Calculated properties

We ran PBE0+SOC on Cd<sub>3</sub>Zn<sub>2</sub>S<sub>4</sub>Se (space group R3m, #160) (-1% uniaxial strain along [11-20]) and found that its mean atomic volume is 23.7 A^3/atom.

When unstrained Nb3B4 (Immm) is measured, the volume is 10.97 Å³/atom (diffraction). When Nb<sub>3</sub>B<sub>4</sub> (space group Immm, #71) (-1.6% biaxial strain in the (100) plane) is calculated with r²SCAN, the mean atomic volume is 10.2 A^3/atom.

When Cu<sub>2</sub>MgO<sub>4</sub> (space group I4<sub>1</sub>/amd, #141) is calculated with GGA-PBEsol, the mean atomic volume is 11.3 A^3/atom.

We ran optB88-vdW on Pb2HgS2Se (space group P-3m1) and found that its mean atomic volume is 25.9 A^3/atom.

We ran r²SCAN+D3(BJ) on NbTe<sub>3</sub>Se<sub>8</sub> (space group C2/m, #12) and found that its mean atomic volume is 26.7 A^3/atom.

When Al<sub>4</sub>P<sub>3</sub>As (space group R3m, #160) (-0.5% biaxial strain in the (0001) plane) is calculated with GGA-PBEsol, the mean atomic volume is 20.9 A^3/atom.

When VCrTi<sub>2</sub>Ta<sub>2</sub>C<sub>6</sub> (space group C2, #5) is calculated with PET-OMat-S (machine-learned potential), the mean atomic volume is 10.2 A^3/atom.

Measurements on unstrained CaSi (Cmcm) find a volume of 24.22 Å³/atom (diffraction). When CrB-type calcium monosilicide (space group Cmcm, #63) (-3% uniaxial strain along [100]) is calculated with BEEF-vdW, the mean atomic volume is 23.4 A^3/atom.

When InBiO<sub>4</sub> (space group Cmmm, #65) is calculated with vdW-DF2, the mean atomic volume is 14.8 A^3/atom.

Measurements on TiRh (P4/mmm) find a volume of 14.60 Å³/atom (diffraction). We ran LDA on B2 TiRh and found that its mean atomic volume is 14.2 A^3/atom.

We ran vdW-DF3-opt1 on KHI<sub>2</sub> (space group I4/mcm, #140) (+1.5% biaxial strain in the (001) plane) and found that its mean atomic volume is 32.8 A^3/atom.

When SrCaAg<sub>2</sub> (space group P4/mmm, #123) is calculated with GGA-PBEsol, the mean atomic volume is 26.2 A^3/atom.

When RbK3I4Br2Cl2 (space group P1) is calculated with HSE, the mean atomic volume is 42.1 A^3/atom.

We ran r²SCAN on In<sub>2</sub>S<sub>2</sub>Se (space group Imm2, #44) and found that its mean atomic volume is 27.8 A^3/atom.

When Ba<sub>2</sub>IrCu (space group R3m, #160) (-1.5% biaxial strain in the (0001) plane) is calculated with r²SCAN, the mean atomic volume is 34.5 A^3/atom.

We ran MACE-MPA-0 (machine-learned potential) on CdZnSi<sub>2</sub>SbP<sub>3</sub> (space group P1, #1) (at 8 GPa) and found that its mean atomic volume is 20.7 A^3/atom.

As measured, ZrPtGe (Pnma) has a volume of 16.91 Å³/atom (295 K, diffraction). We ran TM on ZrPtGe (space group P-6m2, #187) and found that its mean atomic volume is 16.9 A^3/atom.

We ran MACE-MPA-0 (machine-learned potential) on Al<sub>2</sub>ZrO<sub>5</sub> (space group Cmcm, #63) and found that its mean atomic volume is 11.6 A^3/atom.

We ran AM05 on SrBi<sub>2</sub>ZrO<sub>6</sub> (space group R3, #146) (at 6 GPa) and found that its mean atomic volume is 14.7 A^3/atom.

When W<sub>2</sub>TiSiC<sub>4</sub> (space group P3m1, #156) (-1% biaxial strain in the (0001) plane) is calculated with HSE, the mean atomic volume is 12.0 A^3/atom.

We ran HISS on La<sub>2</sub>Zn<sub>3</sub>Al (space group Cm, #8) and found that its mean atomic volume is 23.1 A^3/atom.

When V<sub>4</sub>Pt (space group R-3m, #166) is calculated with AM05, the mean atomic volume is 13.2 A^3/atom.

We ran LDA on Cs2K2Mg4Bi3Sb (space group I4mm) and found that its mean atomic volume is 33.7 A^3/atom.

When beta-trigermanium tetranitride is calculated with HSE, the mean atomic volume is 12.3 A^3/atom.

We ran HSE12s on Cs<sub>2</sub>PbCl<sub>2</sub>At<sub>2</sub> (space group I4/mmm, #139) (at 3 GPa) and found that its mean atomic volume is 39.6 A^3/atom.

We ran r²SCAN on MgZrCo (space group Cmcm) (at 6 GPa) and found that its mean atomic volume is 17.2 A^3/atom.

When unstrained NbIr3 (Pm-3m) is measured, the volume is 14.75 Å³/atom (diffraction). We ran r²SCAN+D3(BJ)-ATM on L12 NbIr<sub>3</sub> (+1% uniaxial strain along [110]) and found that its mean atomic volume is 14.8 A^3/atom.

When Sn<sub>4</sub>GeSe<sub>5</sub> (space group R-3m, #166) is calculated with optB88-vdW, the mean atomic volume is 27.9 A^3/atom.

When aluminium orthovanadate (space group P2/c, #13) is calculated with GGA-PBEsol, the mean atomic volume is 9.1 A^3/atom.

We ran GGA-PBEsol on zinc-blende magnesium selenide (space group F-43m, #216) (-1.6% biaxial strain in the (001) plane) and found that its mean atomic volume is 25.9 A^3/atom.

We ran r²SCAN+D3(BJ) on α-O (space group C2/m) and found that its mean atomic volume is 17.8 A^3/atom.

When Cu<sub>2</sub>ZrBi<sub>2</sub> (space group P-3m1, #164) is calculated with SOGGA11 (remark: doubtful: it relaxed to a cell whose proportions differ from the given one's by over 8%), the mean atomic volume is 22.9 A^3/atom.